Computed values

NiNa3O3 (P-1, no. 2) was studied in r²SCAN+U (remark: without scattering by spins), where its lattice thermal conductivity along the a axis at 300 K from the Boltzmann transport equation with r2SCAN+U equals 2.45 W m⁻¹ K⁻¹, its b-axis lattice thermal conductivity κl at T = 300 K from Boltzmann transport theory at the r²SCAN+U level equals 2.95 W m⁻¹ K⁻¹, its lattice thermal conductivity along the c axis at 300 K (BTE, r2SCAN+U) equals 2.73 W m⁻¹ K⁻¹, its lattice thermal conductivity along the most conductive direction at 300 K (BTE, r2SCAN+U) equals 3.01 W m⁻¹ K⁻¹ and its directionally averaged isotopically pure lattice thermal conductivity κ_lat at 300 K from the Boltzmann transport equation with r²SCAN+U equals 2.73 W m⁻¹ K⁻¹.
Within r²SCAN, Al2MgGeN4 (I-42m, no. 121) is found to have an aa component of the lattice thermal conductivity tensor at 300 K (BTE with r2SCAN force constants) of 93.58 W m⁻¹ K⁻¹, a component of the lattice thermal conductivity tensor along b at 300 K (DFT-r2SCAN, BTE) of 93.58 W m⁻¹ K⁻¹, a κph ∥ c (300 K, BTE, r2SCAN) of 89.98 W m⁻¹ K⁻¹, a Λ50 at 300 K (phonon BTE, r2SCAN) of 192.2 nm, a direction-averaged phonon thermal conductivity of the isotopically pure crystal at 300 K from the Boltzmann transport equation with r2SCAN of 104.70 W m⁻¹ K⁻¹ and a Γ_4ph/Γ_total of heat-carrying phonons at 300 K (r2SCAN, BTE) of 1.5 %.
La5Se4I (R-3m, no. 166) was studied in r²SCAN, where its shear modulus G equals 26 GPa and its E equals 69 GPa.
Al8Fe4Zr (I4/mmm, no. 139) was studied in PBEsol, where its average transport spin polarization P (phonon scattering only) equals 49 %, its maximum spin polarization of the phonon-limited current over all directions equals 53 %, its magnitude of the mean spin polarization P of the phonon-limited conductivity equals 49 % and its lowest principal resistivity ρ_min at 300 K (phonon scattering only) equals 17.33 μΩ·cm.
Within PBEsol, the (0001) surface of Zr5Sb3S (P63/mcm, no. 193) is found to have a surface energy per unit area of 1.35 J/m^2.
Within r²SCAN, the (100) surface of L12 AuCu3 is found to have a surface energy per unit area of 1.54 J/m^2.
Mo2Ta (I4/mmm, no. 139) was studied in r²SCAN, where its atomic volume equals 16.3 Å3/atom.
GaPt2Sb (P-6m2, no. 187) was studied in r²SCAN+rVV10, where its K0 equals 159 GPa.
Within r²SCAN+rVV10 with independent particles and HSE06's gap, where absorption reaches 1 per μm, In3AgAs2S2 (P-4m2, no. 115) (gap: HSE06, wavelength: 589, thickness: 500) is found to have an optical absorption edge taken at α = 1 μm⁻¹ of 0.71 eV.
Gd3EuS4 (R-3m, no. 166) (temperature: 300) was studied in r²SCAN (remark: without scattering by electrons or spins; metallic, and in good metals electrons carry most of the heat; the lattice part leaves out scattering by electrons, so may be too high), where its largest principal value of the r2SCAN BTE lattice thermal conductivity tensor at 300 K equals 60.80 W m⁻¹ K⁻¹, its direction-averaged phonon thermal conductivity of the isotopically pure crystal at 300 K from the Boltzmann transport equation with r2SCAN equals 66.50 W m⁻¹ K⁻¹, its aa component of the lattice thermal conductivity tensor at 300 K (BTE with r2SCAN force constants) equals 60.80 W m⁻¹ K⁻¹, its component of the lattice thermal conductivity tensor along b at 300 K (DFT-r2SCAN, BTE) equals 60.80 W m⁻¹ K⁻¹ and its κph ∥ c (300 K, BTE, r2SCAN) equals 59.41 W m⁻¹ K⁻¹.
FeBiO4 (I41md, no. 109) was studied in r²SCAN+U, where its Λ50 (r2SCAN+U phonon BTE, 300 K) equals 49.4 nm and its four-phonon contribution to the total scattering rate of heat-carrying phonons at 300 K (BTE, r2SCAN+U) equals 3.8 %.
As measured, InP (F-43m) has a refractive index of 3.41 (at 700 nm). ZB indium(III) phosphide was studied in r²SCANh, of the electrons alone, at long wavelengths, where its birefringence Δn equals 0.000 and its optical refractive index equals 3.013.
In the lab, PtSe2 (P-3m1) shows a density of 9.53 g/cm³. Within HSE06+D3, 1T-platinum diselenide is found to have a ρ of 10.26 g/cm^3 and an energy above the convex hull of competing phases of -118 meV atom⁻¹.
VCaSi2O6 (C2/c, no. 15) was studied in r²SCAN+U, where its shear modulus G equals 65 GPa and its E equals 164 GPa.
Within r²SCAN, Y2LiSi2 (P4/mbm, no. 127) is found to have an atomic volume of 21.6 Å3/atom.
Within r²SCAN, the (10-13) surface of MoTiAs2 (P-3m1, no. 164) is found to have a vacuum work function of 4.60 eV.
Bi3FeO7 (C2221) was studied in r²SCAN, where its atomic volume equals 13.7 Å3/atom.
Experimentally, ScS (Fm-3m) has a resistivity of 20 μΩ cm (300 K). rock-salt scandium monosulfide was studied in r²SCAN, where its ρ(300 K) equals 31.8 μΩ·cm.
Within r²SCAN, Ca2ZrO4 (Pbam) is found to have an atomic volume of 13.2 Å3/atom.
Within r²SCAN+rVV10, LiSiS2 (P2/m, no. 10) is found to have an atomic volume of 18.4 Å3/atom.
Within a fit to the RPA's screening (on r²SCAN's bands), SnAl2O5 (P-1, no. 2) is found to have a range-separation parameter μ of 1.42 Å⁻¹.
K3Ta(O2)4 (potassium tetraperoxotantalate) (I-42m, no. 121) was studied in r²SCAN, where its calculated band gap equals 3.95 eV.
Within r²SCAN, GaNi2Y4Ge4 (C2/m, no. 12) is found to have a ΔHf of -0.84 eV per atom.
Pt2Ge (I4/mmm, no. 139) was studied in r²SCAN, where its atomic volume equals 16.6 Å3/atom.